Calculated properties

CdI2-type SnSe2 (biaxially strained by -2% in the (0001) plane) was studied in GW (G₀W₀@PBE), where its calculated bandgap equals 0.89 eV. As measured, SnSe2 (P-3m1) has a band gap of 1.0 eV (n-type). TlZnLaMoO6 (space group F-43m, No. 216) was studied in PBE, where its calculated bandgap equals 1.33 eV. TiSiC2 (space group P3m1, No. 156) was studied in GLLB-SC, where its calculated bandgap equals 2.13 eV. InAlN2 (space group P3m1, No. 156) was studied in LDA, where its calculated bandgap equals 0.72 eV. Experimentally, Al0.5In0.5N (alloy, wurtzite, P63mc) has an optical gap of 2.56 eV (film, sputtered on sapphire, degenerate n-type 10^20-10^21 cm-3, Burstein-Moss shifted). Within PBEsol, BAlAsSb (space group R3m, No. 160) (P = 4 GPa) is found to have a calculated bandgap of 0.00 eV. InGaN2 (space group R-3m, No. 166) (P = 4 GPa) was studied in HSE06@PBE, where its calculated bandgap equals 1.68 eV. When In0.5Ga0.5N (alloy, wurtzite, P63mc) is measured, the band gap is 1.75 eV (film, 295 K, optical absorption). InB7N8 (space group P-6m2, No. 187) was studied in r2SCAN+rVV10, where its calculated bandgap equals 0.00 eV. Within HSE06@PBE, In2GaP3 (space group I-4m2, No. 119) (biaxially strained by -1% in the (001) plane) is found to have a calculated bandgap of 1.61 eV. Sn3N4 (space group I-43d, No. 220) was studied in HSE06@PBE, where its calculated bandgap equals 0.78 eV. Measurements on Sn3N4 (γ, spinel, Fd-3m) find a band gap of 1.55 eV. rock-salt InN was studied in rSCAN, where its calculated bandgap equals 0.45 eV. As measured, InN (wurtzite, P63mc) has a band gap of 0.69 eV (298 K). Ge3Si7 (space group R3m, No. 160) was studied in PBEsol, where its calculated bandgap equals 0.32 eV. As measured, Si0.70Ge0.30 (alloy, amorphous) has an optical gap of 1.5 eV (film, hydrogenated amorphous alloy). Within HSE06, Ti6ZnSn (space group P-6m2) (-1% biaxial strain in the (11-20) plane) is found to have a calculated bandgap of 0.00 eV.